{"formula": "tetragonal Sc2Ir5AlB2", "sg": "P4/mbm", "xc": "DFT (PBE)", "volume [Å³/atom]": 13.5}
{"formula": "tetragonal FeNi2Pt", "sg": "P4/mmm", "xc": "r2SCAN meta-GGA", "magnetic moment [μB/atom]": 1.33}
{"formula": "rhombohedral Mo3Te3I", "sg": "R-3", "xc": "r2SCAN meta-GGA", "formation energy [eV/atom]": -0.33}
{"formula": "rhombohedral lanthanum zinc titanate", "sg": "R-3", "xc": "HSE06 hybrid DFT", "calculated band gap [eV]": 4.85, "experiment": "La2ZnTiO6 (P21/c): band gap 3.9 eV (powder, diffuse reflectance)"}
{"formula": "cubic LiCuS", "sg": "F-43m", "xc": "HSEsol", "calculated band gap [eV]": 2.27, "experiment": "LiCuS (phase not stated): optical gap 2.0 eV (indirect transition assumed, sputtered film, optical transmission and reflection)"}
{"formula": "CsCl-type RbBr", "sg": "Pm-3m", "xc": "r2SCAN0", "calculated least direct gap [eV]": 6.58, "density [g/cm³]": 3.94, "energy above competing phases [meV/atom]": 24, "experiment": "RbBr (Fm-3m): density 3.35 g/cm³ (single crystal, 300 K); RbBr (rocksalt, Fm-3m): band gap 7.4 eV"}
{"formula": "orthorhombic rhodium(IV) fluoride", "sg": "Fdd2", "xc": "r2SCAN meta-GGA", "formation energy [eV/atom]": -1.65}
{"formula": "monoclinic ZnTaO3F", "sg": "P21", "xc": "r2SCAN+rVV10", "density [g/cm³]": 7.48, "energy above competing phases [meV/atom]": 26, "cohesive energy [eV/atom]": 6.00}
{"formula": "monoclinic beryllium dihydroxide", "sg": "C2", "xc": "r2SCAN+rVV10", "formation energy [eV/atom]": -1.81, "experiment": "Be(OH)2 (β, P212121): formation enthalpy -905.8 kJ/mol (single crystal, 298.15 K, HF solution calorimetry)"}
{"formula": "MgInF3", "sg": "Pm-3m", "xc": "HSE06 hybrid DFT", "calculated band gap [eV]": 3.70}
{"formula": "CuPS", "sg": "Imm2", "xc": "HSEsol", "calculated band gap [eV]": 0.87}
{"formula": "trigonal TlAg2AuS2", "sg": "P-31m", "xc": "HSE06 hybrid DFT", "formation energy [eV/atom]": -0.20}